DFT results

[r2SCAN+U] ferberite (ferrous tungstate) (P2/c, monoclinic): largest site-resolved magnetic moment = 3.45 μB, volume magnetization μ_0M = 0.00 T, energy advantage of parallel spin alignment over the best alternative arrangement = -5 meV per magnetic atom [expt.: ordered moment = 4.75 μB (for Fe, at 30 K, by neutron diffraction, on a powder)]
[r2SCAN+U] Ni₄O₅ (R3̄m, rhombohedral): ΔE_f = -1.06 eV/atom
[DFT (r2SCAN)] CdAuCs₆ (Amm2, orthorhombic): lowest plasma energy ħω_p over all polarisations = 1.11 eV, ratio of the second-largest to the largest principal plasma energy = 0.53, solar absorptance of a flat surface = 58 %, localized surface plasmon resonance quality factor −ε_1/ε_2 at 1550 nm = 0.94, reflectivity R(λ = 1550 nm) = 70 %, absolute reflectance anisotropy between polarizations at 1550 nm = 8 points
[DFT (r2SCAN)] HfPt2 (Fm-3m): D_calc = 15.79 g cm⁻³, energy relative to competing phases = 373 meV/atom, cohesive energy = 6.71 eV/atom, total density of states (TDOS) at E_F = 0.45 per eV per atom
[r2SCAN+U] V₃TaO₁₀ (P1, triclinic): B_0 = 121 GPa
[DFT (r2SCAN)] Tc₅W₂Ge₂ (Cmcm, orthorhombic): largest site-resolved magnetic moment = 1.40 μB, volume magnetization μ_0M = 0.00 T, absolute spin polarisation at the Fermi level = 0.00 %, energy advantage of parallel spin alignment over the best alternative arrangement = -83 meV per magnetic atom
[DFT (r2SCAN)] InMg₂AgS₄ (Cm, monoclinic): D_calc = 3.52 g cm⁻³, energy relative to competing phases = 37 meV/atom, cohesive energy = 3.65 eV/atom
[Boltzmann equation in r2SCAN] normal spinel magnesium aluminium oxide, temperature: 300: κ_l,avg (300 K, phonon BTE, r2SCAN) = 35.82 W/m·K, minimum principal component of κ_ph(300 K) from the BTE at the r²SCAN level = 35.82 W/m·K, κ_L anisotropy (max/min) at 300 K from the r²SCAN phonon BTE = 1.00, mean relative spectral width of the phonon modes at 300 K from Boltzmann transport theory at the r²SCAN level = 0.77 %, fractional contribution of intermode tunnelling to κ_ph at T = 300 K from the phonon Boltzmann equation in r2SCAN = 3.38 % [expt.: thermal conductivity = 14.6 W/(m K) (spinel, 298 K)]